Simulation summary

Formula & Space group & Case & experiment & Theory & Remark & Result \\
\hline
tetragonal perovskite PbTiO$_{3}$ & - & +1% biaxial strain in the (001) plane & - & PBEsol & doubtful & electron effective mass m* 0.77 m0 \\
LuLa$_{6}$Ni$_{3}$ & P6$_{3}$mc & - & - & PBE & - & ΔE$_{f}$ -0.25 eV per atom \\
SnGe2Si3N8 & C2 & +2% biaxial strain in the (001) plane & - & PBEsol & - & longest Sn–neighbour distance in the first coordination sphere 2.001 Å; (001) out-of-plane strain -1.285 % \\
SnIn$_{2}$ & Fm$\bar{3}$m & - & - & PBE & - & volume 32.0 Å³/atom \\
SrCaHf2O6 & P4/mmm & - & - & MACE-MPA-0 (machine-learned potential) & - & Hill-averaged shear modulus G$_{H}$ 89.05 GPa; Young's modulus (Voigt–Reuss–Hill average) 226.9 GPa; elastic stiffness c11 339.8 GPa; elastic stiffness c12 81.90 GPa; elastic stiffness c13 80.09 GPa; elastic stiffness c33 341.8 GPa \\
Cs$_{2}$InBiBrCl$_{5}$ & I4mm & -1.5% uniaxial strain along [001] & - & PBE0@PBE & - & computed band gap E$_{g}$ 2.43 eV \\
CoCu3 & Pm-3m & - & - & r²SCAN & - & magnetization M 0.42 Bohr magnetons per atom \\
SnZn4O5 & R3m & - & - & MACE-MPA-0 (machine-learned potential) & - & elastic stiffness c11 128.1 GPa; elastic stiffness c12 108.8 GPa; elastic stiffness c13 56.60 GPa; elastic stiffness c33 180.3 GPa; elastic stiffness c44 -38.83 GPa \\
β-PdCu & - & at 12 GPa & PdCu (Pm-3m) at ambient pressure: band gap = 0 eV (metallic, no gap) & PBE & - & computed band gap E$_{g}$ 0.00 eV \\
TaMo$_{3}$S$_{7}$Te & Cm & -1.5% biaxial strain in the (100) plane & - & PBE+D3(BJ) & - & volume 18.0 Å³/atom \\
Li$_{8}$WO$_{6}$ & R$\bar{3}$ & +1.5% biaxial strain in the (0001) plane & - & PBEsol & - & (0001) out-of-plane strain -1.109 % \\
CaYScO$_{4}$ & I4mm & - & - & PBEsol & - & electron effective mass m* 0.43 m0 \\
YSc$_{2}$In$_{3}$N$_{6}$ & C2/m & +0.5% biaxial strain in the (010) plane & - & PBEsol & - & strain energy 0.584 meV atom⁻¹; direction-averaged in-plane stress σ$_{ip}$ (positive for tension) 1.920 GPa \\
GaSn$_{3}$ & Fm$\bar{3}$m & - & - & PBE & - & volume 25.8 Å³/atom \\
cubic SrSnO3 & Pm-3m & - & SrSnO3 (Pnma): volume = 13.07 Å³/atom (diffraction) & revTPSS & - & volume 13.7 Å³/atom \\
WCrSi$_{4}$ & Cmmm & - & - & LDA & - & unit cell dimension a 4.429 Å; b-axis lattice constant 7.641 Å; c 4.419 Å; ρ 7.732 g/cm^3; ⟨d$_{NN}$⟩ 2.520 Å; shortest Si–neighbor distance in the first coordination shell 2.478 Å \\
ZrSn$_{2}$PtSe$_{8}$ & - & atomically thin sheet, +1.5% biaxial strain in its plane & - & PBE0@PBE & - & VBM depth below vacuum 6.66 eV \\
HfPtSSe$_{3}$ & P3m1 & +1.5% shear strain between [11-20] and [0001] & - & PBE+D3(BJ) & - & ⟨d$_{NN}$⟩ 2.549 Å; shortest Se–neighbor distance in the first coordination shell 2.507 Å; longest Se–neighbour distance in the first coordination sphere 2.682 Å \\
HgBe3S2Se2 & Pmm2 & -2% biaxial strain in the (010) plane & - & r²SCAN & - & longest Be–neighbour distance in the first coordination sphere 2.244 Å; (010) out-of-plane strain 1.395 % \\
PbSi$_{7}$C$_{8}$ & P3m1 & - & - & r²SCAN & - & electron effective mass m* 0.41 m0 \\
InCu$_{7}$O$_{4}$ & P2/m & -3% uniaxial strain along [001] & - & PBE & - & computed band gap E$_{g}$ 0.30 eV \\
2H-ScCuO$_{2}$ & P6$_{3}$/mmc & -0.8% biaxial strain in the (0001) plane & - & PBE & - & static dielectric constant ε$_{0}$ 13.7 \\
ordered Hg$_{0.5}$Cd$_{0.5}$S & P3m1 & - & - & PET-OMat-S (machine-learned potential) & - & volume 26.6 Å³/atom \\
Na6LiAuS4 & C2/m & - & - & PET-MAD-S 1.6 (machine-learned potential) & - & ΔE$_{f}$ -1.19 eV per atom \\
Ga3PAs2 & P3m1 & -1.5% biaxial strain in the (0001) plane & - & PBE & without LO-TO splitting & highest phonon wavenumber at q = 0 (without LO–TO splitting) 346 cm⁻¹ \\
AuGaS$_{2}$ & P4/nmm & on the lattice of AuGaSe2 & - & PBEsol & doubtful & density of electronic states g(E) within roughly 0.2 eV on either side of the Fermi level 0.269 states/eV per atom \\
TaSi3C4 & P3m1 & - & - & PBE & - & density of electronic states g(E) within roughly 0.4 eV on either side of the Fermi level 0.150 states/eV per atom \\
GaAl6N7 & R3m & +3% biaxial strain in the (0001) plane & - & r²SCAN+D3(BJ) & - & direction-averaged hole mass m$_{h}$ (harmonic mean) 0.726 m0 \\
ordered Mg$_{0.5}$Zn$_{0.5}$F$_{2}$ & I4$_{1}$/amd & - & - & PBE & - & electron effective mass m* 0.47 m0 \\
AuAg$_{2}$Sn & Pmm2 & -1.6% biaxial strain in the (010) plane & - & PBEsol & - & longest Au–neighbour distance in the first coordination sphere 3.036 Å; (010) out-of-plane strain 1.691 % \\
CsCl-type CoFe & - & - & - & PBEsol & without LO-TO splitting & highest phonon wavenumber at q = 0 (without LO–TO splitting) 257 cm⁻¹ \\
Mn$_{2}$CoO$_{3}$ & P$\bar{3}$m1 & - & - & r²SCAN & doubtful: the run may have ended in a false, metastable or unconverged electronic or spin state & highest spin moment of any atom 4.147 μB \\